* rutile ZnF2: GW (G0W0@PBE) computed smallest direct gap 6.896 eV; vs observed: band gap = 7.0 eV
* ordered Sn0.25Si0.75 (P3m1): PBE0 computed smallest direct gap 1.386 eV
* antifluorite Li2S (Fm-3m), shear strain of +4.5% between the [110] and [001] directions: GW (G0W0@PBE) computed smallest direct gap 5.939 eV
* CaC2 (I4/mmm), under biaxial strain of +2.4% in the (100) plane, other dimensions fixed: HSE06@PBE computed smallest direct gap 3.697 eV
* AlB2N3 (I-4m2), +1% isotropic strain within the (100) plane: HSE06@PBE computed smallest direct gap 4.933 eV
* ordered Ga0.5Al0.5As (P3m1), uniaxially strained by +3.6% along [0001], zero transverse strain: WC computed smallest direct gap 0.408 eV
* In2AlN3 (P-3m1): HSE03 computed smallest direct gap 2.109 eV
* B3 AlAs, +1.6% uniaxial strain parallel to [001]: GW (G0W0@PBE) computed smallest direct gap 2.865 eV; vs observed: unstrained AlAs (zincblende, F-43m): smallest direct gap = 2.95 eV (300 K)
* CaMg2As2 (P-3m1), +0.75% isotropic strain within the (0001) plane: HSE06@PBE computed smallest direct gap 2.294 eV
* hexagonal Na3Sb: GLLB-SC computed smallest direct gap 1.881 eV; vs observed: band gap = 1.1 eV (hexagonal, n-type photocathode)
* cubic BAs, +3% isotropic strain within the (001) plane: PBE+D4 computed smallest direct gap 2.778 eV; vs observed: unstrained BAs (F-43m): smallest direct gap = 4.12 eV (298 K, ellipsometry)
* zincblende GaP, -1% isotropic strain within the (001) plane: GW (G0W0@PBEsol) computed smallest direct gap 2.804 eV; vs observed: unstrained GaP (F-43m): smallest direct gap = 2.78 eV (E0 end point of the alloy series)
* Ca2NCl (R-3m): HSE06 hybrid DFT computed smallest direct gap 3.496 eV
* Sc2GaN3 (I4/mmm): DFT (PBEsol) computed smallest direct gap 0.394 eV
* Sr2ZnP2 (I4/mmm): WC computed smallest direct gap 0.912 eV
* YScGa2N4 (P4mm): SCAN computed smallest direct gap 0.924 eV
* rock-salt SrS (Fm-3m), -1.2% uniaxial strain along [111]: r2SCAN meta-GGA computed smallest direct gap 3.337 eV; vs observed: unstrained SrS (NaCl type, Fm-3m): smallest direct gap = 4.83 eV (single crystal, 2 K, direct gap at X point)
* half-Heusler HfPdSn (F-43m): DFT-LDA computed smallest direct gap 1.280 eV
* antifluorite Na2Se: GW (G0W0@PBEsol) computed smallest direct gap 3.635 eV
* Mg2Si (Fm-3m), +0.8% uniaxial strain parallel to [111]: B3LYP computed smallest direct gap 3.031 eV; vs observed: unstrained Mg2Si (fluorite, Fm-3m): smallest direct gap = 2.1 eV (Γ15 to Γ1 transition, from optical spectra)
* CaF2 (Fm-3m), -1% biaxial strain in the (001) plane: GW (G0W0@PBE) computed smallest direct gap 10.95 eV; vs observed: unstrained CaF2 (Fm-3m): smallest direct gap = 12.1 eV (far-UV reflectance)
* B3 AlSb, +3% uniaxial strain parallel to [110]: HSEsol computed smallest direct gap 2.078 eV; vs observed: unstrained AlSb (zincblende, F-43m): smallest direct gap = 2.22 eV
* ordered In0.5Al0.5Sb (P-4m2): GW (G0W0@PBE) computed smallest direct gap 1.088 eV
* rhombohedral NaN3: r2SCAN meta-GGA computed smallest direct gap 4.871 eV